At the PBEsol level, La2Pd4Ga3Al3 (P6/mmm) (+1% biaxial strain in the (10-10) plane) shows a volume of 18.3 Å³ per atom. At the vdW-DF-C09 level, open-framework Si (Si24) (Cmcm) (-2.4% uniaxial strain along [010]) shows a hole mass (harmonic mean over directions) of 0.294 m_e. Experiment gives unstrained Si (Fd-3m) a hole mass of 0.49 m_e (300 K). According to PBEsol, ordered Hf₀.₂₅Ti₀.₇₅Se₂ (Cmmm) (fixed HfZr₃Se₈ cell) has a calculated band gap of 0.00 eV. According to MACE-MPA-0 (machine-learned potential), GaIn₂P₃ (Cm) (Cm ordering) has a volume of 24.8 Å³ per atom. According to PET-OMat-S (machine-learned potential), In₁₂CuAg₂Au (Pmm2) (biaxial ε∥ = +0.8%, (100) plane) has a volume of 25.7 Å³ per atom. According to SevenNet-l3i5 (machine-learned potential), marcasite-type ruthenium diarsenide (Pnnm) (-0.75% strain applied along the [010] axis) (remark: without LO-TO splitting) has a top optical phonon of 293 cm⁻¹. According to LDA, AlMo₂ (Fm-3m) has an energy of formation of 0.91 eV per atom. At the r2SCAN level, AlSr₃As₃ (Cmce) (under uniaxial strain of -4.5% in the [100] direction, other dimensions fixed) shows a mean distance to the nearest neighbour of 2.711 Å, a shortest distance from Sr to its first shell of neighbours of 3.042 Å and a longest distance from Sr to its first shell of neighbours of 3.634 Å. At the PW91 level, InCo₄Ge (P-6m2) shows a calculated band gap of 0.00 eV. According to PBE, ZrPbCu₂S₄ (Pm) (remark: doubtful: it includes the strain energy of another functional's geometry) has an energy of formation of -0.76 eV per atom. At the PBEsol level, calcium chloride (Fm-3m) (under biaxial strain of +3% in the (001) plane, other dimensions fixed) shows a calculated smallest direct gap of 4.618 eV. In experiments on unstrained CaCl2 (Pnnm), the band gap is 10.5 eV (single crystal, XPS and quantum yield). At the PBE level, Ti₂Si₂N₄SO (Cm) shows a lattice constant a of 5.336 Å, a lattice constant b of 9.855 Å, a lattice constant c of 5.192 Å, a density of 3.158 g/cm³, a mean distance to the nearest neighbour of 1.797 Å and a β of the conventional cell of 99.58 °. At the rVV10 level, Pt₂Co₃Mn₃ (P4mm) (biaxial ε∥ = +2%, (001) plane) (remark: not the ground state) shows a density of states within about 0.2 eV of the Fermi level of 1.128 states/eV per atom, a spin polarisation near the Fermi level of -35.21 % and a largest spin moment on one atom of 3.418 μB. According to PBEsol, ordered Hf₀.₇₅Ti₀.₂₅N (R-3m) has a volume of 10.9 Å³ per atom. According to MACE-MPA-0 (machine-learned potential), a 2D form of GeSnS₂Se₂ has an energy of formation of -0.24 eV per atom. According to r2SCAN, Cu₅Ta (R-3c) has a calculated band gap of 0.00 eV. At the PBE level, L12 Pt₃Ni (Pm-3m) (remark: doubtful) shows a net moment of 0.33 μB per atom. According to PBE, ordered NiGe₀.₅Si₀.₅ (P2₁/m) has a volume of 13.0 Å³ per atom. At the PBE level, InAlO3 (R-3c) (remark: doubtful) shows a hole mass (harmonic mean over directions) of 1.894 m_e. At the PBEsol level, PdPt₂Ti (P4mm) shows a mean Fermi velocity of 3.821 10⁵ m/s, a largest spin moment on one atom of 0.000 μB and a spin polarisation near the Fermi level of -0.99 %. At the HSE06 level, TlSn₃N (Pm-3m) shows a calculated band gap of 0.00 eV. At the LDA level, Hf₂CaBaO₆ (I4mm) shows an energy of formation of -3.63 eV per atom. At the PBE level, zinc-blende aluminum arsenide ([001], [110] shear strain component = +3%) shows a hole mass (harmonic mean over directions) of 0.232 m_e, an energy relative to the unstrained cell of 3.386 meV/atom and a shear stress of 1.536 GPa. At the MACE-MPA-0 (machine-learned potential) level, Mn₄O₃S₃ (R32) (biaxial ε∥ = -1.5%, (0001) plane) shows a volume of 14.9 Å³ per atom. At the PBE level, Sc₃BSn (Pm-3m) shows a bulk modulus of 83 GPa. According to PBE, indium vanadate (Cmmm) (fixed GaVO₄ cell) has a mean electron mass of 0.90 electron masses. According to SevenNet-l3i5 (machine-learned potential), chalcopyrite zinc germanium arsenide has a volume of 23.6 Å³ per atom. In experiments on it, the volume is 22.40 Å³/atom (diffraction). According to PBE, ScPb2TaO6 (Pmm2) has a lattice constant a of 4.046 Å, a lattice constant b of 8.197 Å, a lattice constant c of 4.280 Å, a density of 8.614 g/cm³ and a mean distance to the nearest neighbour of 2.061 Å. At the WC level, InSc₂N₃ (C2/m) shows a calculated band gap of 1.40 eV. According to MACE-MPA-0+D3(BJ) (machine-learned potential), Ag₂NaPS₄ (I-4) has a volume of 22.2 Å³ per atom. At the WC level, Nb₇ZrN₈ (P2/m) shows a density of states within about 0.4 eV of the Fermi level of 0.417 states/eV per atom. At the PBE level, AlGa₃PSb₃ (P3m1) shows a density of states within about 0.2 eV of the Fermi level of 0.059 states/eV per atom.